Computed values

SrFe2As2 (Sr-122) (space group I4/mmm) / AM05 (remark: without LO-TO splitting) / top zone-centre optical mode 328 cm⁻¹ [lab value: highest zone-centre phonon = 264 cm⁻¹ (tetragonal ThCr2Si2 type, 300 K, polarized Raman scattering)]
AlB2-type HfB2 (space group P6/mmm) / HSE06 / formation enthalpy -1.09 eV atom⁻¹ [lab value: formation enthalpy = -336.6 kJ/mol, or -1.163 eV/atom (hexagonal, 298 K)]
Pb2Nb2O3(SeO3)4 (space group C2/c) / B3LYP / mean atomic volume 16.6 Å³/atom [lab value: volume = 15.45 Å³/atom (293 K, diffraction)]
MnB4 (space group P21/c) / r2SCAN+rVV10 / mean atomic volume 7.2 Å³/atom [lab value: MnB4 (C2/m): volume = 7.33 Å³/atom (diffraction)]
rutile magnesium fluoride (space group P42/mnm), at the r2SCAN geometry / r2SCAN with independent particles and HSE06's gap, where absorption reaches 1 per μm / computed Eg,opt 9.79 eV [lab value: band gap = 12.0 eV]
rock-salt strontia (space group Fm-3m) / r2SCAN, at 300 K with vibrations / mean atomic volume 17.4 Å³/atom [lab value: volume = 17.01 Å³/atom (diffraction)]
B2 zirconium cobalt / revPBE+D3 / formation enthalpy -0.33 eV atom⁻¹ [lab value: formation enthalpy = -71.6 kJ/mol (298 K, direct synthesis calorimetry)]
BeAl6O10 (beryllium hexaaluminate) (space group P21/c) / vdW-DF-cx / formation enthalpy -3.14 eV atom⁻¹ [lab value: BeAl6O10 (phase not stated): formation enthalpy = -1342.6 kcal/mol (298 K)]
δ-cesium lead triiodide / PBEsol / formation enthalpy -1.02 eV atom⁻¹ [lab value: formation enthalpy = -538.9 kJ/mol (solution calorimetry in DMSO)]
Li2In2GeSe6 (space group Cc) / PBE / formation enthalpy -0.69 eV atom⁻¹
Pb4(BO3)2(SO4) (space group P21/c) / optB88-vdW / formation enthalpy -1.82 eV atom⁻¹
Yb2Ni12P7 (space group P-6) / r2SCAN+D3 / vL 5.82 km/s / transverse sound velocity vt 2.96 km/s / Debye characteristic temperature 432 K
CeOs4P12 (space group Im-3) / AM05 / single-crystal elastic constant C33 368 GPa / single-crystal elastic constant C44 122 GPa / single-crystal elastic constant C66 122 GPa
infinite-layer LaNiO2 / PBE0 (remark: in its own antiferromagnetic order) / total magnetic moment per atom 0.00 Bohr magnetons per atom
Na2CdGe2Se6 (space group Cc) / B3LYP (remark: it relaxed far from the starting structure) / unit-cell parameter a 8.011 Å / lattice parameter b 13.614 Å / unit-cell edge length c 12.702 Å / ∠(a, c) 101.06 deg
grossite CA2 / r2SCAN+D4 / computed band-gap energy 4.82 eV
bcc potassium metal / RPBE / mean atomic volume 80.3 Å³/atom [lab value: volume = 71.77 Å³/atom (66 K, diffraction)]
Ba3Bi2TeO9 (space group P-3c1) / MS2 / formation enthalpy -2.02 eV atom⁻¹
rock-salt tin(II) telluride (space group Fm-3m) / HSEsol / formation enthalpy -0.28 eV atom⁻¹ [lab value: formation enthalpy = -61.3 kJ/mol, or -0.318 eV/atom (298 K)]
Pb2V2O5(SeO3)2 (space group P-1) / r2SCAN+D4 / mean atomic volume 14.0 Å³/atom [lab value: volume = 14.04 Å³/atom (293 K, diffraction)]
CaSnSiO5 (space group C2/c) / SCAN / formation enthalpy -2.75 eV atom⁻¹
holmium orthoferrite (HoFeO3) / r2SCAN+D4, with HSE06's ε∞ / static dielectric constant ε0 27.6
CsGdHgSe3 (space group Cmcm) / HSE06, corrected for spin-orbit coupling / computed band-gap energy 2.26 eV [lab value: band gap = 2.53 eV (orthorhombic, single crystal, (001) face)]
monazite cerium(III) phosphate / r2SCAN+rVV10 / computed band-gap energy 0.94 eV